Calculated properties

trigonal Te (space group P3121), +0.75% biaxial strain in the (10-10) plane by PBE (remark: without LO-TO splitting) => highest-frequency Γ mode without LO–TO splitting 129 1/cm [experiment: unstrained Te (trigonal, P3121): highest zone-centre phonon 140 cm⁻¹ (300 K, Raman scattering)]
MgNiO₂ (space group R3̄m) by MACE-MPA-0 (machine-learned potential) (remark: without LO-TO splitting) => highest-frequency Γ mode without LO–TO splitting 528 1/cm
BAlAs₂ (space group P4̄m2) by PBE (remark: without LO-TO splitting) => highest-frequency Γ mode without LO–TO splitting 592 1/cm
ZrTaTi2Si4 (space group Pmm2) by PET-OMat-S (machine-learned potential) (remark: without LO-TO splitting) => highest-frequency Γ mode without LO–TO splitting 392 1/cm
NiHf₂ (space group Fm3̄m) by MACE-MPA-0 (machine-learned potential) (remark: without LO-TO splitting) => highest-frequency Γ mode without LO–TO splitting 107 1/cm
HfSiO4 (space group F-43m) by PET-MAD-S 1.6 (machine-learned potential) (remark: without LO-TO splitting) => highest-frequency Γ mode without LO–TO splitting 1065 1/cm [experiment: HfSiO4 (I41/amd): highest zone-centre phonon 1018 cm⁻¹ (Raman spectroscopy)]
BaSrHfTiO₆ (space group F4̄3m) by SevenNet-l3i5 (machine-learned potential) (remark: without LO-TO splitting) => highest-frequency Γ mode without LO–TO splitting 788 1/cm
antiperovskite Li₃OCl by LDA (remark: without LO-TO splitting) => highest-frequency Γ mode without LO–TO splitting 603 1/cm
NiAs-type PtSn (space group P6₃/mmc), -1% uniaxial strain along [11-20] by PBEsol (remark: without LO-TO splitting) => highest-frequency Γ mode without LO–TO splitting 190 1/cm
LuAl₂BO₆ (space group R32) by MACE-MPA-0 (machine-learned potential) (remark: without LO-TO splitting) => highest-frequency Γ mode without LO–TO splitting 887 1/cm
Sc₅InN₆ (space group P2/m), -1% uniaxial strain along [010] by r2SCAN (remark: without LO-TO splitting) => highest-frequency Γ mode without LO–TO splitting 658 1/cm
ZrTa7Si8 (space group Amm2) by PET-OMat-S (machine-learned potential) (remark: without LO-TO splitting) => highest-frequency Γ mode without LO–TO splitting 404 1/cm
LiGaSSe (space group I2₁2₁2₁) by SevenNet-0 (machine-learned potential) (remark: without LO-TO splitting) => highest-frequency Γ mode without LO–TO splitting 295 1/cm
B₂PN (space group P4̄m2) by PET-OMAD-S (machine-learned potential) (remark: without LO-TO splitting) => highest-frequency Γ mode without LO–TO splitting 908 1/cm
Ba2ZrTiO6 (space group Fm-3m) by rigid-ion Morse (force field) (remark: without LO-TO splitting) => highest-frequency Γ mode without LO–TO splitting 856 1/cm
NbSSe, freestanding sheet, +3% biaxial strain in its plane by PBE (remark: without LO-TO splitting) => highest-frequency Γ mode without LO–TO splitting 335 1/cm